DFT results

Compound & Symmetry & System & experimental value & Functional & Remark & Result \\
\hline
Hf3Nb5N8 & Pmm2 & neutral N vacancy (site 3 of 4), 32-atom cell, from the pure elements & - & PET-MAD-S 1.6 (machine-learned potential) & - & defect formation energy 2.87 eV \\
HfSi2 & Fddd & (100) surface, 3.8 Å film & - & DFT-PBE & - & density of states within about 0.2 eV of the Fermi level 0.555 states/eV per atom \\
trigonal InGa$_5$P$_6$ & P3m1 & neutral antisite In on the P sublattice ($\mathrm{In_{P}}$) (site 5 of 6), 36-atom cell & - & DFT-PBE & - & mean outward shift of the defect site's first shell of neighbours 0.197 Å; largest shift of a host atom 0.229 Å \\
trigonal TaVN$_2$ & P31m & - & - & DFT-PBE & - & energy of formation -1.08 eV/atom \\
rhombohedral InAlAsSb & R3m & neutral interstitial H atom ($\mathrm{H_{i}}$), 28-atom cell, from the pure elements & - & DFT-PBEsol & - & defect formation energy 0.55 eV \\
trigonal Ge$_2$Si & P3m1 & - & - & PBE0@PBE & - & calculated widest gap near the Fermi level 1.604 eV; calculated gap between filled and empty levels 1.604 eV \\
orthorhombic CoAuInBi & Pmn2$_1$ & - & - & PET-OMat-S (machine-learned potential) & doubtful: it relaxed to a cell whose proportions differ from the given one's by over 8% & shear modulus (Hill average) 21.49 GPa; Young's modulus (Hill average) 58.75 GPa; Poisson's ratio (Hill average) 0.367; longitudinal speed of sound in a polycrystal 2.996 km/s; transverse speed of sound in a polycrystal 1.373 km/s; elastic Debye temperature 166.7 K \\
orthorhombic CsO$_3$Cl (100) surface & Pmn2$_1$ & 6.6 Å film & - & DFT-r2SCAN & doubtful: it includes the strain energy of another functional's geometry & surface energy 0.17 J/m2 \\
tetragonal AgReO$_4$ & I4$_1$/a & neutral Ag vacancy ($\mathrm{V_{Ag}}$), 48-atom cell & - & DFT-r2SCAN & - & mean outward shift of the defect site's first shell of neighbours 0.067 Å; largest shift of a host atom 0.130 Å \\
hexagonal TaC & P6$_3$mc & - & TaC (Fm-3m): volume 11.04 Å³/atom (diffraction) & PET-OMat-S (machine-learned potential) & - & volume 14.1 Å³/atom \\
MgO (001) surface & - & 4.2 Å film & MgO (Fm-3m): electron affinity 1 eV & HSE06@PBE & - & electron affinity 1.60 eV \\
CdHgSSe & P3m1 & (11-20) surface, 4.2 Å film & - & DFT-PBEsol & - & calculated band gap 1.81 eV \\
1T-TiTe$_2$ & - & 2D sheet, 1 layer & - & DFT (LDA) & - & density of states within about 0.2 eV of the Fermi level 0.465 states/eV per atom \\
rhombohedral Ga$_7$P$_4$Sb$_3$ & R3 & - & - & DFT-PBEsol & doubtful: it includes the strain energy of another functional's geometry & energy of formation -0.23 eV/atom \\
Ni2GeSi & Pmn21 & (100) surface, 10.1 Å film & - & DFT-PBE & - & density of states within about 0.2 eV of the Fermi level 0.381 states/eV per atom \\
rhombohedral Ge$_3$C & R3m & - & - & DFT-PBE & - & volume 17.9 Å³/atom \\
alpha-PbO2-type SnO2 & Pbcn & (100) surface, 9.6 Å film & SnO2 (P42/mnm): electron affinity 4.5 eV & DFT-HSE06 & - & electron affinity 6.72 eV \\
trigonal In$_2$GaAs$_2$Sb & P3m1 & - & - & DFT-PBEsol & - & density of states within about 0.2 eV of the Fermi level 0.065 states/eV per atom \\
trigonal CdZn$_2$S$_3$ & P3m1 & Sb at the Cd position ($\mathrm{Sb_{Cd}}$), 1 in 4 & - & DFT-PBEsol & doubtful: the moment doesn't fit the electron count, so bands are partly filled on this k-mesh & net spin moment of the cell 0.887 μB; largest spin moment on one atom 0.182 μB \\
SnGeSb$_4$Te$_6$Se$_2$ & - & 2D sheet & - & DFT-PBE & doubtful: it includes the strain energy of another functional's geometry & energy of mixing from SnGeSb4Te8 and SnGeSb4Se8 as such sheets 12.00 meV/atom \\
MoTe$_4$Br & - & neutral Mo vacancy ($\mathrm{V_{Mo}}$) in a sheet, 36-atom cell & - & DFT-PBE & - & electron affinity 4.13 eV \\
Ir2Pd & I4/mmm & In substituting for Ir, 1 in 18 & - & DFT-PBE & - & lattice constant a 2.763 Å; lattice constant c 11.77 Å; mean distance from the doped site to its 12 nearest neighbours 2.777 Å; change in volume per atom 1.285 % \\
β-NaFeO2-type ZnGeN$_2$ (100) surface & - & 5.5 Å film & - & optB88-vdW & - & ionization energy 5.91 eV \\
tetragonal TiNbN$_2$ & I4$_1$/amd & neutral N vacancy ($\mathrm{V_{N}}$), 32-atom cell, from the pure elements & - & WC & doubtful: it includes the strain energy of another functional's geometry & defect formation energy 2.77 eV \\
beta-Lu$_2$Si$_2$O$_7$ (110) surface & - & 5.3 Å film & bulk Lu2Si2O7 (C2/m): optical gap 7.15 eV (10 K, exciton peak in synchrotron VUV luminescence excitation) & DFT-PBEsol & - & calculated smallest direct gap 3.556 eV \\
trigonal Pt$_4$TeS$_3$Se$_4$ & P3 & - & - & DFT-HSE06 & doubtful: the k-mesh, or the interpolation on it, may be too coarse & calculated gap between filled and empty levels 0.165 eV \\
BiSbTe3 & P2/m & sheet, 1 layer & - & PBE+D3 & - & electron affinity 4.28 eV \\
TlInHfZrO6 & Cm & - & - & DFT-PBEsol & - & energy of formation -2.35 eV/atom \\
wurtzite CdTe & P63mc & (11-20) surface, 14.0 Å film & - & DFT-PBE & - & surface energy 0.17 J/m2 \\
InAl5N6 & Cm & neutral Al vacancy (site 5 of 5), 36-atom cell & - & DFT-PBE & - & net spin moment of the cell 3.002 μB \\
monoclinic W$_4$As$_4$I$_3$Br & Pm & - & - & DFT (LDA) & doubtful: it includes the strain energy of another functional's geometry & energy of mixing from WAsI and WAsBr in the Pm structure -5.150 meV/atom \\
tetragonal LaRu$_2$P$_2$ & I4/mmm & Ag at the Ru position ($\mathrm{Ag_{Ru}}$), 25% Ag & - & DFT-PBE & - & density of states within about 0.4 eV of the Fermi level 0.690 states/eV per atom \\